DFT results

When a sheet of NbSeTe (two layers, parallel, Se over a hollow) is calculated with PBE+D3(BJ) (remark: doubtful), the work function Φ is 5.02 eV.

We ran RPBE on CuGeLi<sub>2</sub> (F-43m) and found that its average DOS within approximately ±0.4 eV of the Fermi level is 0.264 states/eV per atom.

When a free-standing 2D crystal of ILuPTl is calculated with hybrid DFT (HSE06) (remark: doubtful), the valence band maximum below the vacuum level is 6.12 eV.

We ran DFT-PBE on cubic LaAlO3 (Pm-3m) and found that its computed VBM–CBM gap is 3.49 eV. When LaAlO3 (amorphous) is measured, the band gap is 5.6 eV.

When AlAs is calculated with DFT (r2SCAN), the average volume per atom is 22.9 Å³ per atom. In experiments on AlAs (F-43m), the volume is 22.67 Å³/atom (diffraction).

We ran DFT (LDA) on a sheet of In2SeS (two layers, parallel, Se over a hollow) (remark: doubtful) and found that its conduction band minimum below the vacuum level is 5.17 eV.

We ran DFT-PBE on trigonal LaCeCu$_2$Sn$_2$ (P$\bar{3}$m1, #164) (periodic 1/1 multilayer) and found that its largest local spin magnetic moment μ<sub>spin</sub> is 0.661 μ_B.

When Ba<sub>2</sub>BrClF<sub>2</sub> (P4mm) ((1,1) superlattice) is calculated with PBE+SOC (remark: doubtful), the hole effective mass (harmonic mean over directions) is 1.387 m0.

When EuGe<sub>2</sub> (P6/mmm) is calculated with DFT (LDA), the largest local spin magnetic moment μ<sub>spin</sub> is 6.492 μ_B.

When Hg<sub>2</sub>STe<sub>2</sub>Zn (P3m1) is calculated with PET-MAD-S 1.6 (machine-learned potential), the formation energy per atom is -0.30 eV atom⁻¹.

When Cl<sub>2</sub>F<sub>2</sub>TiZr (P-6m2) ((1,1) superlattice) is calculated with DFT-PBEsol (remark: doubtful: it includes the strain energy of another functional's geometry), the formation energy per atom is -1.88 eV atom⁻¹.

We ran MACE-MPA-0 (machine-learned potential) on CaRbTe<sub>3</sub>Y (Cmcm) and found that its formation energy per atom is -1.34 eV atom⁻¹.

We ran DFT-PBE on AsCCsSc<sub>2</sub> (P4mm) (remark: doubtful) and found that its hole effective mass (harmonic mean over directions) is 0.995 m0.

When a free-standing 2D crystal of SSeZr (180°-twisted bilayer, S-on-Se stacking) is calculated with PBE+D3(BJ), the lattice parameter a is 3.697 Å, the average nearest-neighbor distance is 2.601 Å, the thickness d from the bottommost to the topmost atom is 9.518 Å and the centre-to-centre interlayer spacing is 6.466 Å.

We ran DFT-PBEsol on AlGaN<sub>2</sub> (P3m1) ((1,1) superlattice) and found that its average volume per atom is 10.9 Å³ per atom.

When a free-standing 2D crystal of Br<sub>2</sub>Cd (parallel-stacked bilayer, Br on top of Cd) is calculated with PBE+D3(BJ), the conduction band minimum below the vacuum level is 4.13 eV.